B-Ta$_{2}$O$_{5}$ (space group C2/c, No. 15) by DFT-HSE06 -> calculated minimum vertical gap between the valence and conduction bands 4.94 eV, calculated energy gap including spin-orbit interaction 4.70 eV; vs experimental value: Ta2O5 (Amm2): band gap = 4.0 eV (powder, diffuse reflectance); Ta2O5 (phase not stated): band gap = 4.0 eV (n-type)
NaBiO2 (space group C2/c) by DFT-HSE06 -> E$_{form}$ -1.31 eV atom⁻¹
YIn$_{2}$Sn (space group P4/mmm, No. 123) by r2SCAN+rVV10 -> average volume per atom 24.6 Å^3/atom
Ba$_{2}$SiTe$_{4}$ (space group P2$_{1}$/m, No. 11) by r2SCAN+rVV10 -> E$_{form}$ -1.28 eV atom⁻¹
La$_{2}$PtCu$_{3}$ (space group Imm2, No. 44) by DFT-PBEsol -> net magnetic moment μ 0.00 μ_B/atom
α-Gd$_{2}$Mo$_{3}$O$_{12}$ by r2SCAN+U with independent particles and r2SCAN+U's gap, at long wavelengths -> static birefringence Δn (IPA) 0.103, index of refraction n(λ → ∞) at the independent-particle level 2.22; vs experimental value: Gd2Mo3O12 (phase not stated): refractive index = 1.8145 (single crystal, at 1064 nm, middle principal value)
AgCrSnSe2S2 (space group Imm2), (001) surface by DFT-r2SCAN (remark: may be polar) -> specific surface energy 0.48 J m-2
(21$\bar{3}$0)-oriented MoBr$_{3}$ surface (space group P6$_{3}$/mcm, No. 193) by r2SCAN+U+rVV10 -> specific surface energy 0.13 J m-2
(0 0 1)-oriented Y$_{5}$ZnTe$_{4}$ surface (space group I4/m, No. 87) by DFT-r2SCAN -> specific surface energy 0.52 J m-2
Ho$_{2}$Re$_{2}$C$_{3}$ (space group C2/m, No. 12) by DFT-r2SCAN -> E$_{form}$ -0.47 eV atom⁻¹
Hf$_{3}$GeO$_{8}$ (space group I$\bar{4}$2m, No. 121) by DFT-HSE06 -> maximum phonon frequency ω$_{max}$ at Γ (HSE06, no NAC) 781 cm-1, IR intensity of the strongest mode (HSE06) 3577 km/mol per formula unit, summed intensity of all IR-active modes per unit volume with the HSE06 hybrid functional 85.13 km/mol per Å³, fraction of the total IR intensity in the strongest line (HSE06) 32 %, wavenumber of the most intense infrared band calculated with HSE06 571 cm-1
InSbTe$_{3}$ (space group R3m, No. 160), gap: own, wavelength: 589, thickness: 500 by r2SCAN with independent particles and HSEsol's gap, where absorption reaches 1 per μm (remark: by direct transitions alone, 0.73 eV above the indirect gap) -> photon energy at which the absorption coefficient reaches 1 μm⁻¹ 0.96 eV